Calculated properties

Cd3HgSe2Te2 (Amm2) by HSE06 hybrid DFT -> theoretical band gap 0.8 eV
CdClI (P21/m) by DFT-LDA (remark: doubtful: it includes the strain energy of another functional's geometry) -> formation energy -1.0 eV/atom
C6H3F5O3Se (P-1), under 0.5 GPa by rVV10 -> theoretical smallest direct gap 3.261 eV
MgMnCu4Cd2 (P4/mmm) by SCAN -> theoretical band gap 0.0 eV
weberite-type Ag2Te2O7, +1.5% biaxial strain in (001), no Poisson relaxation by GGA-PBEsol (remark: doubtful: the average over energy may be far from the value at the Fermi level itself, and can even change the other way) -> density of states within about 0.4 eV of the Fermi level 0.336 states/eV per atom
Li2ReCl6 (P-31m) by rVV10 (remark: not the ground state) -> bulk modulus 19 GPa
HfGeO4 (Cmmm) by WC -> electron effective mass 0.31 m_e
wurtzite MgTe (P63mc), under uniaxial strain of -3% in the [11-20] direction by HSE06 hybrid DFT -> volume 33 Å³/atom [experiment: unstrained MgTe (P63mc): volume = 32.42 Å³/atom (diffraction)]
GaAlTe2 (I4/mcm) by r2SCAN meta-GGA -> volume 29 Å³/atom
B2Br3I3 (Pm) by rev-vdW-DF2 -> theoretical band gap 2.7 eV
UFe2Ge2 (I4/mmm) by BEEF-vdW (remark: doubtful: the cell isn't fully relaxed) -> volume 16 Å³/atom
In2Ga2SSe3 (Pm) by rev-vdW-DF2 -> formation energy -0.5 eV/atom
Pb3Sn2MgS6 (C2/m) by r2SCAN meta-GGA -> electron effective mass 0.16 m_e
CaSc2FeO6 (R-3) by MVS -> density of states within about 0.2 eV of the Fermi level 0.463 states/eV per atom, spin polarisation near the Fermi level 100 %, largest spin moment on one atom 3.475 μB
La3Rh2CdGa2 (Amm2) by PET-OMAD-S (machine-learned potential) -> volume 23 Å³/atom
Hf6MoSi (Pm-3) by HSE06 hybrid DFT -> theoretical band gap 0.0 eV
Cs2NaNbOF5 (I4mm), +1% [110] uniaxial strain, lateral dimensions fixed by DFT-LDA -> density of states within about 0.2 eV of the Fermi level 0.543 states/eV per atom
MgPbSnSe3 (P3m1) by MACE-MPA-0 (machine-learned potential) -> lowest optical phonon at the zone centre (negative if imaginary) 46.69 cm⁻¹
CrAu3 (Pm-3m), (001) plane strained biaxially by -1% by GGA-PBEsol -> density 16.25 g/cm³, mean distance to the nearest neighbour 2.829 Å, shortest distance from Cr to its first shell of neighbours 2.829 Å, longest distance from Cr to its first shell of neighbours 2.866 Å, strain normal to the (001) plane 1.571 %
RbKCl2F12 (R-3), +2% biaxial strain in (11-20), no Poisson relaxation by r2SCAN meta-GGA -> energy relative to the unstrained cell 0.209 meV/atom, mean in-plane stress, positive in tension 0.876 GPa
Fe5Pt3 (I-4m2), under 6 GPa by r2SCAN meta-GGA -> density of states within about 0.2 eV of the Fermi level 0.703 states/eV per atom, spin polarisation near the Fermi level -72.43 %, largest spin moment on one atom 3.124 μB
WMo2Ni2 (I4mm), under uniaxial strain of -0.8% in the [001] direction by PET-MAD-S 1.6 (machine-learned potential) -> energy relative to the unstrained cell 0.978 meV/atom, uniaxial stress, positive in tension -2.881 GPa
MgZn6S6Se (R3m), under 0.5 GPa by HSE06 hybrid DFT -> theoretical smallest direct gap 2.779 eV
C4H6Cl10Ge4 (P-1), -0.5% uniaxial strain along [010] by r²SCAN+D3(BJ) -> energy relative to the unstrained cell 0.001 meV/atom, uniaxial stress, positive in tension -0.057 GPa
In6GaBi (P4/mmm), (100) plane strained biaxially by +3% by MACE-MPA-0 (machine-learned potential) -> energy relative to the unstrained cell 0.555 meV/atom, mean in-plane stress, positive in tension 0.170 GPa
CaCuBi (P63mc) by GGA-PBEsol -> transverse speed of sound in a polycrystal 2.147 km/s, elastic Debye temperature 249.3 K
Hf3Ni4 (I4/mmm), constrained to the Ti3Ni4 lattice by HSE06 hybrid DFT -> density of states within about 0.2 eV of the Fermi level 0.408 states/eV per atom
Ta12RhAuSb2 (Pmm2), +0.8% biaxial strain in the (001) plane by MS-B86bl -> density of states within about 0.4 eV of the Fermi level 0.819 states/eV per atom
CuCd2InS4 (Cm) by PBEsol+D3(BJ) -> volume 22 Å³/atom
Ga2AlN2Sb (Imm2) by HSE06 hybrid DFT -> density of states within about 0.2 eV of the Fermi level 0.122 states/eV per atom
gamma-TiAl by SG4 -> bulk modulus 120 GPa [experiment: TiAl (γ, P4/mmm): bulk modulus = 110 GPa (298 K)]
VPdSi (Pnma) by GGA-PBEsol -> volume 14 Å³/atom